DFT (r2SCAN) gives KZnSiP$_2$ (C2/m, #12) an E$_{form}$ of -0.47 eV atom⁻¹.

DFT (r2SCAN) gives B2 MgTl (Pm-3m, #221) a cell volume per atom of 23.9 Å^3/atom. When it is measured, the volume is 23.88 Å³/atom (diffraction).

DFT (r2SCAN) predicts that NdSbO$_4$ (P2$_1$/c, #14) has an E$_{form}$ of -2.55 eV atom⁻¹.

DFT (r2SCAN) predicts that LiSr2Mg3 (P63/mmc) has an E$_{form}$ of -0.08 eV atom⁻¹.

hybrid DFT (HSE06) predicts that Ba$_2$B$_3$S$_6$I (R32, #155) has a cell volume per atom of 29.0 Å^3/atom.

a calculation of effective masses (r²SCAN on HSE06+D3's structure, without spin-orbit coupling) gives NaGaTe₂ (sodium gallium telluride) (I4/mcm) an effective hole mass m$_h$* along the direction of smallest mass of 0.38 mₑ, a m$_h$* along the heaviest direction of 1.11 mₑ, a separation ΔE between the top valence band and the next lower band at the hole band edge of 0.44 eV, a minimum energy separation to the next conduction band for states near the CBM of 2.96 eV, a minimum VB1–VB2 splitting over states near the VBM of 0.18 eV and a mean m* of the heavier charge carrier (r²SCAN) of 0.49 mₑ.

r²SCAN, static, by perturbation theory gives ZnAlSbTe (Cc) a powder-averaged static SHG coefficient of 62.27 pm/V and a maximum static SHG coefficient for parallel polarizations of 88.16 pm/V.

r²SCAN+rVV10 gives MgCuP (Pnma) an electron band mass of 0.35 mₑ.

r²SCAN+rVV10 gives lanthanum iridium iodide (LaIrI) (P-3m1, #164) an E$_{form}$ of -1.26 eV atom⁻¹.

DFT (r2SCAN) predicts that Sc$_2$Ge$_2$O$_7$ (Fd-3m, #227) has a calculated density of 5.20 g/cm^3, an energy relative to the most stable decomposition products of -8 meV/atom and a cohesion energy of 6.02 eV atom⁻¹.

hybrid DFT (HSE06) predicts that iron ruthenium phosphide (FeRuP$_8$) (C2, #5) has a theoretical bandgap of 1.82 eV.

r²SCAN, for the best-conducting or the mean polarisation gives ReO2F (Imma) (wavelength: 633, thickness: 10) a lowest plasmon energy (best-conducting or mean polarization) of 3.21 eV.

DFT (r2SCAN) gives NaAlH4 (I41/a) a Raman shift of the strongest line from 1500 to 3000 cm⁻¹ of 1810 cm-1, a Raman scattering efficiency of the strongest peak in the 1500–3000 cm⁻¹ range of 688.6 10⁻⁹ per cm and steradian, a total Raman scattering efficiency in the 1500–3000 cm⁻¹ range (excluding LO modes) of 875.7 10⁻⁹ per cm and steradian and a Raman area ratio A$_{peak}$/A$_{total}$ (strongest peak within 1500–3000 cm⁻¹ over full spectrum) of 54 %.

r²SCAN+rVV10 gives rubidium potassium silver arsenide (Rb$_2$KAg$_3$As$_2$) (R-3m, #166) a calculated density of 4.94 g/cm^3 and a cohesion energy of 2.67 eV atom⁻¹.

DFT (r2SCAN) gives intermetallic ThAuSn (Imm2, #44) a theoretical bandgap of 0.00 eV.

DFT (r2SCAN) gives tantalum niobium sulfide (TaNbS) (P4/nmm, #129) a calculated density of 9.79 g/cm^3, an energy relative to the most stable decomposition products of 8 meV/atom, a cohesion energy of 6.55 eV atom⁻¹ and a total DOS at the Fermi energy of 0.64 per eV per atom.